Calculated properties

formula; symmetry; system; functional; remark; result; measured
B2CaO6Sn; No. 163; -; r2SCAN meta-GGA; -; electronic permittivity by r2SCAN 3.09; -
Eu-Pd-Cd compound EuPd2Cd2; No. 139; -; r2SCAN meta-GGA; -; "density 8.88 g/cm³; energy above competing phases 52 meV/atom; cohesive energy 3.03 eV/atom; states at Fermi level 0.51 per eV per atom"; -
TiP-type ZrAs; P63/mmc; -; r2SCAN meta-GGA; -; volume 20.5 Å³/atom; volume 20.16 Å³/atom (diffraction)
cesium nickel iodide (Cs2NiI6); No. 164; -; r2SCAN+rVV10; -; volume 39.4 Å³/atom; -
Sillén X1 phase BaBiBrO2; -; -; r2SCAN+rVV10; -; "shear modulus 23 GPa; Young's modulus 58 GPa"; -
TlTaF6; P312; -; r2SCAN meta-GGA; -; volume 20.3 Å³/atom; -
yttrium palladium sulfide (YPd3S4); No. 223; -; r2SCAN meta-GGA; -; volume 18.6 Å³/atom; -
B2O6TiTl2; No. 148; -; r2SCAN+rVV10; -; bulk modulus 37 GPa; -
O6SeZn3; No. 146; -; DD-r2SCANH with spin-orbit coupling; -; theoretical band gap 3.59 eV; -
cobalt chromium fluoride (CoCrF6); No. 87; start: HSE06; G0W0 from HSE06; -; "band gap by G0W0 from HSE06 4.04 eV; least direct gap within one spin by G0W0 from HSE06 4.10 eV; splitting of the conduction edge between the spins by G0W0 from HSE06 3.98 eV; splitting of the valence edge between the spins by G0W0 from HSE06 2.14 eV"; -
P2O2I5Cl; P1; -; optB86b-vdW; -; formation energy -0.56 eV/atom; -
Mn-Be compound MnBe; No. 186; -; r2SCAN meta-GGA; -; "density 5.01 g/cm³; cohesive energy 3.57 eV/atom; states at Fermi level 0.124 per eV per atom"; -
cesium lithium mercury sulfide (CsLiHg2S3); No. 17; -; r2SCAN meta-GGA; -; formation energy -0.77 eV/atom; -
1T-chromium ditelluride; -; -; r2SCAN meta-GGA; the magnetic order is undecided; magnetic moment 0.86 μB/atom; saturation moment per atom 0.7 μB (magnetisation)
ruthenium rhodium boride (RuRh3B4); No. 187; -; r2SCAN meta-GGA; -; magnetic moment 0.00 μB/atom; -
PdSe2Br6; P-1; -; optB86b-vdW; -; magnetic moment 0.00 μB/atom; -
chalcopyrite BCuSe2; No. 122; -; AFQMC on cohesion (with the RPA's size correction); -; "cohesive energy by AFQMC 3.97 eV per atom; share of the cohesive energy that comes from correlation 47 %"; -
niobium nickel boride (NbNiB); No. 216; -; DFT (PBE); -; volume 12.2 Å³/atom; NbNiB (Cmcm): volume 11.41 Å³/atom (diffraction)
silver cobalt chromium oxide (Ag2CoCrO4); No. 164; -; r2SCAN+U; -; "largest atomic moment 2.40 μB; magnetisation 0.00 T; lead of parallel spins over the best other order -21 meV per magnetic atom"; -
CaPbF6 (calcium hexafluoroplumbate); No. 84; -; r2SCAN+rVV10; -; "density 5.85 g/cm³; cohesive energy 4.28 eV/atom"; -
lanthanum actinium nickel oxide (LaAcNi2O6); No. 155; -; r2SCAN meta-GGA; -; theoretical band gap 0.00 eV; -
Na2SeO4 (sodium selenate); No. 70; -; HSE06 hybrid DFT; -; theoretical least direct gap 5.72 eV; -
Pa-Re compound PaRe; No. 63; -; r2SCAN meta-GGA; -; volume 21.1 Å³/atom; -
LuTlH3; Pm-3m; -; r2SCAN meta-GGA; -; volume 13.6 Å³/atom; -